{"formula": "L10 NiFe", "sg": "P4/mmm", "case": "+0.75% biaxial strain in the (001) plane", "xc": "PET-OMat-S (machine-learned potential)", "volume [Å³ per atom]": 11.3, "measured": "unstrained NiFe (P4/mmm): volume = 11.49 Å³/atom (diffraction)"}
{"formula": "GeBiGaS4", "sg": "I-4m2", "xc": "PBEsol", "volume [Å³ per atom]": 21.8}
{"formula": "AlB2N3", "sg": "P-6m2", "xc": "PBE+D3(BJ)", "volume [Å³ per atom]": 10.7}
{"formula": "LiCaAlP2", "sg": "Pmmm", "xc": "LDA", "volume [Å³ per atom]": 22.6}